First-principles data

rev-vdW-DF2 predicts that trigonal Hf2Si4C3Ge3 (space group P3m1) has an atomic volume of 16.2 Å^3/atom.
Measurements on unstrained Gd2O3 (Ia-3) find a volume of 15.70 Å³/atom (diffraction). DFT-PBE predicts that A-type Gd2O3 (+2.4% axial strain in the [0001] direction) has an atomic volume of 14.6 Å^3/atom.
As measured, Ge2Sb2SeTe4 (alloy, R-3m) has a band gap of 0.59 eV (film, FTIR reflectance and ellipsometry). DFT-PBE gives Ge2Sb2SeTe4 (space group Cm) (remark: doubtful: the gap is so narrow that the bands may be crossed or inverted) a calculated smallest valence-to-conduction band gap at the same k-point of 0.216 eV.
DFT-r2SCAN predicts that SnSi2Ge3 (space group I-4m2) has a conduction-band effective mass of 0.22 m_e.
DFT-r2SCAN gives Li2CrO4 (space group Cmcm) a lowest ω_opt(Γ) (< 0 if imaginary) of 97.55 1/cm.
RPBE predicts that orthorhombic ScNbH2 (space group Pmmm) (uniaxial [100] strain of +2.4%, laterally clamped) has a N(E) within ~0.2 eV of E_F of 0.476 states/eV per atom.
DFT-PBE predicts that monoclinic ordered Cd0.75Zn0.25Se0.5Te0.5 (space group Cm) (-3% axial strain in the [001] direction) has a calculated smallest valence-to-conduction band gap at the same k-point of 0.505 eV.
DFT-HSE06 gives monoclinic HfNbV2O8 (space group P2) (ferromagnetic) a magnetic moment of 0.25 Bohr magnetons per atom.
DFT-PBE predicts that hexagonal Cu2CdSn (space group P-6m2) (+2.4% (11-20) biaxial strain) (remark: doubtful) has an elastic strain energy of 3.061 meV atom⁻¹.
HSE06@PBE predicts that rhombohedral ordered InSe0.5S0.5 (space group R3m) has a calculated energy band gap of 1.04 eV.
SevenNet-0 (machine-learned potential) gives monoclinic HfCoNiSi2 (space group C2) a G_Hill of 45.34 GPa, a polycrystalline Young's modulus (Hill) of 125.2 GPa, a maximum zone-centre phonon frequency ω_max of the modelled cell of 494.3 1/cm and a ΔE relative to the I-4m2 configuration of -4.007 meV atom⁻¹.
DFT-PBEsol predicts that monoclinic TiCoNi2Al4 (space group Pm) (same cell size and shape as TiCoNi2Si4) has a calculated energy band gap of 0.00 eV.
DFT-r2SCAN predicts that monoclinic ordered Ge0.75Si0.25O2 (space group P2/m) has a ⟨d_NN⟩ (Ge site, 6-fold coordination) of 1.883 Å.
DFT-PBEsol predicts that Ru2NiGe2Si (space group P3m1) (at 3 GPa) has a N(E) within ~0.2 eV of E_F of 0.965 states/eV per atom.
PET-OMAD-S (machine-learned potential) gives wurtzite ZnSe (space group P63mc) (+1.2% (10-10) biaxial strain) a lowest ω_opt(Γ) (< 0 if imaginary) of 53.44 1/cm.
PET-MAD-S 1.6 (machine-learned potential) predicts that Li2MgPb (space group P63/mmc) has a G_Hill of 20.90 GPa, a polycrystalline Young's modulus (Hill) of 50.51 GPa, a single-crystal elastic constant C11 of 78.46 GPa, a single-crystal elastic constant C12 of 25.97 GPa, a single-crystal elastic constant C13 of 2.57 GPa and a single-crystal elastic constant C33 of 52.85 GPa.
DFT-PBEsol gives wurtzite CdS (space group P63mc) (+2% biaxial strain in the (10-10) plane) a lowest ω_opt(Γ) (< 0 if imaginary) of 43.40 1/cm.
DFT-PBEsol predicts that GdYPt2Sn2 (space group R3m) has a formation enthalpy of -1.03 eV per atom.
vdW-DF gives SnPbHf2O6 (space group Amm2) a formation enthalpy of -2.82 eV per atom.
AM05 gives tetragonal Na2NiO2 (space group I4/mmm) a lowest ω_opt(Γ) (< 0 if imaginary) of 124.0 1/cm.
DFT-PBE gives LuFeTe3 (space group Pm-3m) (on the lattice of LaFeTe3) an average nearest-neighbor distance of 2.821 Å and a ⟨d_NN⟩ (Lu site, 12-fold coordination) of 3.684 Å.
SCAN gives triclinic ordered Hf0.75Zr0.25O2 (space group P1) (+0.75% (001) biaxial strain) a hole effective mass m_h* harmonically averaged over directions of 1.829 m_e.
GFN1-xTB (tight binding) predicts that trigonal Ge4Si3C (space group P3m1) has an atomic volume of 20.8 Å^3/atom.
HSE06+D3(BJ) predicts that InGa2Sb3 (space group P63mc) (remark: doubtful: the step to a band edge, which was taken from another method's bands, may not hold here) has a calculated energy band gap of 0.00 eV.